According to PBEsol, trigonal TiSiC$_{2}$ (P3m1) (ordered, space group P3m1, 12% unlike pairs) has a density of 3.588 g/cc, a mean nearest-neighbour (NN) spacing of 1.936 Å, an a of 3.186 Å and a c of 21.05 Å.

According to PBEsol, rhombohedral FeNi$_{3}$ (R-3m) (ε$_{biax}$ = -1% in the (0001) plane) has a volume per atom of 10.4 Å3/atom. As measured, unstrained FeNi3 (Pm-3m) has a volume of 11.14 Å³/atom (diffraction).